Calculated properties

Within PBEsol, Sr2HfMnO6 [P4/mmm] (started as Pmmm) is found to have a total magnetic moment per atom of 0.30 Bohr magnetons per atom.
Within HSE06@PBE, ZnCdSn2O6 [R3, rhombohedral] (uniaxial strain ε = +1.2% along [0001]) is found to have a calculated band gap E_g of 2.67 eV.
monoclinic zinc tungsten oxide was studied in PBE0@PBE, where its calculated direct gap E_g,dir equals 5.386 eV.
MgZn5O6 [P3m1, trigonal] (-0.8% (10-10) biaxial strain) was studied in PBE, where its energy relative to the unstrained structure equals 0.975 meV/atom and its average in-plane stress (tensile positive) equals -1.421 GPa.
TaGeC2 [P3m1, trigonal] was studied in PBE, where its formation energy per atom equals 0.21 eV per atom.
Cu2InGaO4 [C2/m, monoclinic] (+2% [001] uniaxial strain, lateral dimensions fixed) was studied in r2SCAN, where its nearest-neighbor distance averaged over all atoms equals 1.904 Å, its shortest Ga nearest-neighbour distance equals 2.003 Å and its longest Ga bond length in the first coordination shell equals 2.040 Å.
Within MACE-MPA-0 (machine-learned potential), TaNbN2 [P-6, hexagonal] (-1.5% biaxial strain in (0001), no Poisson relaxation) is found to have an energy relative to the unstrained structure of 13.67 meV/atom and an average in-plane stress (tensile positive) of -13.62 GPa.
Within TPSS, a nanosheet of SiPH6F is found to have an electron effective mass of 1.21 m0.
Cu3Au-type Pt3Mn (ferromagnetic (110) planes stacked antiferromagnetically) was studied in PBEsol, where its total magnetic moment per atom equals 0.00 Bohr magnetons per atom. When Pt3Mn (Cu3Au type, Pm-3m) is measured, the saturation moment per atom is 1.01 μB (0 K, ordered state).
Ti2SiO6 [C2] (-3% uniaxial strain along [001]) was studied in PBEsol (remark: doubtful), where its electron effective mass equals 1.81 m0.
Within PBE, HfPdSi4 [Amm2] (at 4 GPa) is found to have a mean atomic volume of 15.1 Å³/atom.
Within r2SCAN, K2Mn2Sb2O7 [P-3m1, trigonal] is found to have a total magnetic moment per atom of 0.61 Bohr magnetons per atom.
Within PBE, cubic barium titanium oxide [Pm-3m, cubic] (6 GPa) is found to have a lattice parameter along the a axis of 3.987 Å, a calculated density of 6.109 g/cm3, a nearest-neighbor distance averaged over all atoms of 2.159 Å, a shortest Ba nearest-neighbour distance of 2.819 Å, a longest Ba bond length in the first coordination shell of 2.819 Å and a relative volume variation of -3.376 %. In the lab, BaTiO3 (cubic, Pm-3m) at ambient pressure shows a = 4.01 Å (above 120 C) and a density of 6.02 g/cm³.
Within WC, MoCoSi [F-43m, cubic] is found to have an electronic DOS in a window of about ±0.2 eV centered on the Fermi energy of 1.369 states/eV per atom, an average v_F of 1.844 10⁵ m/s, a degree of spin polarisation around E_F of 30.19 % and a max. atomic spin moment m_s of 0.231 Bohr magnetons.
HfPd3 [R-3m, rhombohedral] was studied in LDA (remark: doubtful: it includes the strain energy of another functional's geometry), where its formation energy per atom equals -0.90 eV per atom. In experiments on HfPd3 (P63/mmc), the formation enthalpy is -354 kJ/mol.
Mo2SiGe3 [Amm2, orthorhombic] was studied in RPBE, where its formation energy per atom equals -0.13 eV per atom.
Ru4Pt [P-3m1, trigonal] (-3% (0001) biaxial strain) was studied in r2SCAN, where its electronic DOS in a window of about ±0.2 eV centered on the Fermi energy equals 0.806 states/eV per atom, its energy relative to the unstrained structure equals 55.16 meV/atom and its average in-plane stress (tensile positive) equals -23.15 GPa.
Within PET-OMat-S (machine-learned potential), NbSi5C3Ge3 [P3m1, trigonal] (remark: without LO-TO splitting) is found to have an ω_max(Γ) of 843 1/cm.
Within PBEsol, a sheet of Pb2SSe (+2% uniaxial strain in its plane, at right angles to a shortest lattice vector, other dimensions held) (remark: doubtful) is found to have an energy relative to the unstrained structure of 2.623 meV/atom and a uniaxial membrane stress (negative in compression) of 0.883 N/m.
Within PBEsol, TaN [P-62m] (+2% biaxial strain in the (0001) plane) is found to have a lattice parameter along the a axis of 5.280 Å, a c lattice constant of 2.868 Å, a calculated density of 14.03 g/cm3, a nearest-neighbor distance averaged over all atoms of 2.099 Å, a shortest N nearest-neighbour distance of 2.063 Å and a longest N bond length in the first coordination shell of 2.171 Å. Experiment gives unstrained TaN (hexagonal, P-62m) a density of 14.1 g/cm³ (directly measured, not X-ray density). Experiment gives unstrained TaN (ε, hexagonal, P-62m) a = 5.191, c = 2.906 Å.
Within LDA, ScAlN2 [Imma, orthorhombic] is found to have a formation energy per atom of -1.85 eV per atom.
Within PBE+D3(BJ), Hg2AsBr [P3m1] (on the lattice of Hg2AsCl) is found to have a calculated band gap E_g of 0.00 eV.
Within rev-vdW-DF2, B2NP [P-6m2] is found to have a mean atomic volume of 12.2 Å³/atom.
TiMoC [R3m] was studied in PBE (remark: doubtful: the cell is unstable against strain in DFT), where its C11 equals 328.1 GPa, its C12 equals 103.3 GPa, its C13 equals 151.4 GPa, its C33 equals 296.4 GPa and its C44 equals -38.15 GPa.
InGa5Al2Te8 [P3m1, trigonal] was studied in PET-OMAD-S+D3(BJ) (machine-learned potential), where its lowest zone-center optical phonon frequency (negative if imaginary) equals 14.62 1/cm.
Within PBE, CdZnO2 [P3m1] is found to have a relative energy E_rel (reference: Pmc21 structure) of 36.63 meV/atom.
Within r2SCAN, Ac3Si [P63/mmc, hexagonal] is found to have a formation energy per atom of -0.10 eV per atom.
SnGe3Te4 [Cm] (-1.5% biaxial strain in the (001) plane, other dimensions held) was studied in r2SCAN, where its calculated direct gap E_g,dir equals 0.569 eV.
Within PBEsol, HfTaSi [Ima2, orthorhombic] (in the HfWSi lattice) is found to have an electronic DOS in a window of about ±0.2 eV centered on the Fermi energy of 0.508 states/eV per atom, an unscreened plasma energy averaged over polarisation directions of 4.171 eV and a product of resistivity and electron mean free path, averaged over directions of 13.22 10⁻¹⁶ Ω m².
Within PBEsol, 3C-carborundum [F-43m, cubic] (+1.5% biaxial strain in (001), no Poisson relaxation) is found to have a nearest-neighbor distance averaged over all atoms of 1.906 Å, a shortest C nearest-neighbour distance of 1.906 Å and a longest C bond length in the first coordination shell of 1.906 Å.
Within LDA, HfZrNi2Si4 [Pm, monoclinic] is found to have a mean atomic volume of 13.6 Å³/atom.
Within vdW-DF-C09, AgIn [Pm-3m, cubic] is found to have a mean atomic volume of 20.4 Å³/atom.